With HSE06, we obtain for MgGa (Cmcm) a theoretical energy gap of 0.0 eV.
With GGA-PBEsol, we obtain for TiNb3 (P4/mmm) a theoretical energy gap of 0.0 eV.
With HSE06, we obtain for TiSiC2 (P63mc) a theoretical energy gap of 1.7 eV.
With PBEsol+D3(BJ), we obtain for AuCl (I41/amd) (biaxial ε_∥ = +3%, (001) plane) a theoretical energy gap of 1.8 eV.
Calculations on TiAgCu4 (F-43m) (+4.5% shear strain between [001] and [110]) with HSE06 yield a theoretical energy gap of 0.0 eV.
With LDA, we obtain for ordered LiTa0.5Nb0.5O2 (P-6m2) (m/n superlattice, m = 1, n = 1) a theoretical energy gap of 1.6 eV.
Calculations on LiMgP (P63mc) with LDA (VWN) yield a theoretical energy gap of 1.7 eV. Experiment gives LiMgP (F-43m) a band gap of 2.43 eV (optical).
With LDA, we obtain for TaAl (P4/nmm) (with the lattice vectors of WAl) a theoretical energy gap of 0.0 eV. As measured, unstrained TaAl (phase not stated) has a band gap of 0 eV (metallic, no gap).